Simulation summary

According to PET-OMat-S (machine-learned potential), CsCl-type FeAl (remark: without LO-TO splitting) has a highest optical phonon frequency at Γ of 342 cm-1. According to r²SCAN, Ta₂Nb₄C₃ (space group Cm, #8) (remark: doubtful: it includes the strain energy of another functional's geometry) has an E_form of -0.6 eV per atom. At the r²SCAN level, LaBiGa₂O₆ (space group P-3m1, #164) shows an E_form of -2.2 eV per atom. At the LDA level, Cu₃In (space group P-3m1, #164) (pressure: 4 GPa) (remark: doubtful) shows a D(E) averaged from about 0.2 eV below to about 0.2 eV above EF of 0.300 states/eV per atom. According to PET-OMAD-S (machine-learned potential), MgZn5O6 (space group P3m1) (+2% biaxial strain in the (0001) plane, other dimensions held) has a strain energy of 9.068 meV atom⁻¹ and a mean in-plane stress (negative in compression) of 5.916 GPa. At the PBEsol level, InAl2N3 (space group Cc) (+0.75% biaxial strain in the (010) plane) shows an orientationally averaged effective hole mass (harmonic average) of 0.689 m₀, a strain energy of 1.291 meV atom⁻¹ and a mean in-plane stress (negative in compression) of 2.435 GPa. At the GFN1-xTB (tight binding) level, ZB InAs (-0.75% strain applied along the [111] axis) shows a volume of 28 Å^3/atom. In the lab, unstrained InAs (F-43m) shows a volume of 27.79 Å³/atom (diffraction). According to PBEsol, ordered ZnGe₀.₅Si₀.₅N₂ (space group Pc, #7) (-1% strain applied along the [001] axis) has an effective mass of electrons of 0.26 m₀. At the PBEsol level, Hf4ZrN5 (space group R-3m) (+1% uniaxial strain along [11-20], other dimensions held) shows an average nearest-neighbor distance of 2.241 Å, a minimum distance from Hf to its nearest neighbors of 2.221 Å and a first-shell Hf bond distance (max.) of 2.265 Å. At the r²SCAN level, TaW₃ (space group Ama2, #40) shows a volume of 17 Å^3/atom. At the MACE-MPA-0 (machine-learned potential) level, LuAlO₃ (space group R3m, #160) (remark: without LO-TO splitting) shows a highest optical phonon frequency at Γ of 630 cm-1. At the PBEsol level, AlBNSb (space group R3m, #160) shows a theoretical density of 4.991 g cm⁻³, an average nearest-neighbor distance of 1.843 Å, a lattice parameter along the a axis of 3.398 Å, a c-axis length of 17.32 Å and a mean Sb-site bond distance (CN = 3) of 2.218 Å.